Simulation summary

According to vdW-DF-cx, CaFeOS in Cmc2_1, orthorhombic has a largest spin moment on one atom of 2.970 μB.
At the DFT (LDA) level, O3-NaCrO2 in R-3m, rhombohedral (same cell size and shape as NaMoO2) shows a largest spin moment on one atom of 2.724 μB.
According to PBE+U, Cr3ZnFe8O16 in P-4m2 has a largest spin moment on one atom of 4.270 μB.
At the HSEsol level, Fe3SO6 in R3, rhombohedral (at 15 GPa) shows a largest spin moment on one atom of 4.029 μB.
According to DFT-PBEsol, Bi2FeAlO6 in Amm2, orthorhombic (remark: not the ground state) has a largest spin moment on one atom of 3.121 μB.
At the DFT-r2SCAN level, NaGeVO5 in C2/c, monoclinic shows a largest spin moment on one atom of 0.000 μB.
At the DFT-PBEsol level, Fe3GaB in Pm-3m, cubic (same cell size and shape as Fe3GaN) shows a largest spin moment on one atom of 1.415 μB.
According to DFT-r2SCAN, Na2CoSn2O6 in Fdd2, orthorhombic has a largest spin moment on one atom of 2.630 μB.
At the DFT-PBEsol level, CeB6 in Pm-3m, cubic shows a largest spin moment on one atom of 0.634 μB. As measured, it has an ordered moment of 0.7 μB (CaB6 type, for Ce, 1.3 K).
According to PBE+U, Cs3CuCrO4 in Amm2, orthorhombic has a largest spin moment on one atom of 2.890 μB.
At the DFT-r2SCAN level, BaSrV4O8 in P21 shows a largest spin moment on one atom of 1.880 μB.
At the PBE+U level, Ca4Co6MoO16 in Fmm2 shows a largest spin moment on one atom of 2.950 μB.
According to DFT-PBEsol, PbCaV2O6 in P4/mmm, tetragonal (remark: doubtful) has a largest spin moment on one atom of 0.338 μB.
At the rev-vdW-DF2 level, MnPSe3 in R-3, rhombohedral (at 4 GPa) shows a largest spin moment on one atom of 4.002 μB. In experiments on MnPSe3 (R-3), the ordered moment is 4.67 μB (for Mn, give or take 0.15, at 15 K, by neutron total scattering, on a powder).
At the DFT-PBE level, Mn3Sn in P6_3/mmc, hexagonal (moments aligned ferromagnetically) shows a largest spin moment on one atom of 1.619 μB. In experiments on Mn3Sn (P63/mmc), the ordered moment is 3 μB (for Mn, by neutron diffraction).
At the DFT-r2SCAN level, Bi2Cr2Fe2O9 in P2_1/c, monoclinic shows a largest spin moment on one atom of 3.960 μB.